First-principles data

optB88-vdW predicts that a sheet of PtS$_{2}$ (P$\bar{3}$m1, #164) (1 monolayer) has a calculated E$_{g}$ (direct) of 1.870 eV. PBE gives Pb$_{In}$ in bcc In (on 1 of 32 sublattice sites) (remark: doubtful) a density of states within about 0.4 eV of the Fermi energy of 0.570 states/eV per atom. r²SCAN predicts that a neutral Si vacancy (next to 2 Mo, 4 Si and 2 Ti) in Ti3MoSi8 (Imm2) (36-atom cell) has a density of states within about 0.4 eV of the Fermi energy of 0.317 states/eV per atom. PBEsol gives a (11$\bar{2}$0)-oriented surface of AuAg (P$\bar{6}$m2, #187) (7.2 Å thin film) (remark: doubtful) a density of states within about 0.2 eV of the Fermi energy of 0.346 states/eV per atom. r²SCAN predicts that ThPd$_{2}$H$_{2}$ (P6/mmm, #191) has a density of states within about 0.2 eV of the Fermi energy of 0.419 states/eV per atom. PBEsol predicts that a (001)-oriented surface of monoclinic GaAlO$_{3}$ (C2/m, #12) (22.2 Å thin film) has a calculated E$_{g}$ (direct) of 1.947 eV. Experiment gives GaAlO3 (alloy, R-3c) a band gap of 6.45 eV (film, XPS energy-loss onset). PBEsol predicts that a (001)-oriented surface of β-BeO (4.0 Å thin film) has an E$_{surf}$ of 2.00 J/m^2. PBE gives the (010) surface of GeSi7 (Cmm2) (19.0 Å film, hydrogen-capped) a slab thickness between the outermost non-H nuclei of 17.62 Å and a minimum interatomic distance excluding H atoms of 2.358 Å. vdW-DF-cx predicts that Fe$_{4}$Pt$_{5}$Ni$_{7}$ (Cmm2, #35) (remark: doubtful: it includes the strain energy of another functional's geometry) has an E$_{f}$ of -0.14 eV/atom. PBE predicts that RhCo$_{3}$ (P$\bar{6}$m2, #187) has a magnetization M of 1.41 μB/atom. PBE+D3 predicts that 4H-SnS2 (P63mc) (remark: doubtful: it includes the strain energy of another functional's geometry) has an E$_{f}$ of -0.50 eV/atom. When SnS2 (P-3m1) is measured, the formation enthalpy is -40 kcal/mol (298 K). r²SCAN gives a neutral Hf vacancy in HfZrSSe3 (P3m1) (24-atom cell) (remark: doubtful: the moment doesn't fit the electron count, so bands are partly filled on this k-mesh) a calculated occupied-unoccupied gap of 0.000 eV. SevenNet-0 (machine-learned potential) predicts that B20 RuSi has an E$_{f}$ of -0.68 eV/atom. Experimentally, RuSi (phase not stated) has a formation enthalpy of -67 kJ/mol (298 K). PBEsol predicts that MgSnO$_{3}$ (C2/m, #12) has a volume of 12.3 Å3/atom. PBE0@PBE predicts that ordered Si$_{0.5}$Ge$_{0.5}$ (P1, #1) has a calculated largest energy gap near the Fermi level of 1.630 eV and a calculated occupied-unoccupied gap of 1.630 eV. Measurements on Si0.5Ge0.5 (alloy, amorphous) find an optical gap of 1.45 eV (film, hydrogenated a-Si,Ge:H, about 50 at.% Ge, glow discharge, Tauc plot). optB88-vdW predicts that a (11$\bar{2}$0)-oriented surface of Al$_{2}$GaP$_{2}$As (P3m1, #156) (5.9 Å thin film) (remark: doubtful: it includes the strain energy of another functional's geometry) has an E$_{surf}$ of 1.01 J/m^2. PBEsol predicts that a (100)-oriented surface of FeCoB$_{2}$ (Pmn2$_{1}$, #31) (4.5 Å thin film) has a magnetization M of 0.34 μB/atom. SevenNet-0 (machine-learned potential) gives a (11$\bar{2}$0)-oriented surface of PtCoO$_{2}$ delafossite (4.2 Å thin film) an E$_{surf}$ of 0.72 J/m^2. PBE+D3(BJ) predicts that TiTaTe4 (P-3m1) has an a of 3.670 Å and a unit-cell parameter c of 12.99 Å. r2SCAN+rVV10 gives a (100)-oriented surface of TlSe-type TlInS$_{2}$ (3.9 Å thin film) an electron affinity (EA) of 4.09 eV. HSE06@PBE predicts that the (11-20) surface of Ge3Si (R3m) (11.8 Å film, hydrogen-capped) has an ionization potential (IP) of 4.69 eV. r²SCAN gives neutral Ge$_{Si}$ (next to 4 Ge, 1 Mo, 1 Si and 4 W) in W$_{2}$MoGe$_{2}$Si$_{4}$ (Fmm2, #42) (simulation box of 27 atoms) a density of states within about 0.4 eV of the Fermi energy of 0.132 states/eV per atom. PBE gives a (11$\bar{2}$0)-oriented surface of Ge$_{3}$C (R3m, #160) (3.6 Å thin film) an ionization potential (IP) of 4.50 eV. PBEsol gives a (11$\bar{2}$0)-oriented surface of MnCo (P$\bar{6}$m2, #187) (7.3 Å thin film) (remark: doubtful) an E$_{surf}$ of 3.88 J/m^2. MACE-MPA-0 (machine-learned potential) predicts that ZrPtSi$_{2}$ (Pmn2$_{1}$, #31) (remark: without LO-TO splitting) has a highest Γ-point phonon frequency of 315 cm^-1. r²SCAN predicts that a (110)-oriented surface of fluorite-type AuIn$_{2}$ (4.6 Å thin film) has an average nearest-neighbor distance ⟨d$_{NN}$⟩ of 2.844 Å, a film thickness t from the outermost nuclear positions of 2.524 Å and a shortest interatomic contact of 2.844 Å. PET-OMat-S (machine-learned potential) gives the (0001) surface of rhombohedral Sb (R-3m) (11.0 Å film) an E$_{surf}$ of 0.19 J/m^2. HSE06@PBE predicts that ordered InSe$_{0.5}$S$_{0.5}$ (P6$_{3}$mc, #186) has a calculated bandgap of 1.22 eV. PBEsol gives a (001)-oriented surface of TiO$_{2}$ (Pnma, #62) (4.5 Å thin film) an ionization potential (IP) of 6.43 eV. Measurements on TiO2 (P42/mnm) find an ionisation energy of 7.36 eV (single crystal, (001) face, photoelectron spectroscopy). PBE gives a neutral Al vacancy (site 4 of 4) in Al4N3P (Pm) (under +1.5% of biaxial strain in the (001) plane (on the ordered crystal's own axes), 32-atom cell) a total spin magnetic moment of the cell of 1 Bohr magnetons and a largest atomic spin magnetic moment of 0.267 Bohr magnetons. PET-MAD-S 1.6 (machine-learned potential) gives TiSi (Cmmm) a volume of 14.5 Å3/atom. HSE06 gives a (100)-oriented surface of PbCdS$_{2}$ (Pmn2$_{1}$, #31) (7.7 Å thin film) a calculated bandgap of 2.41 eV.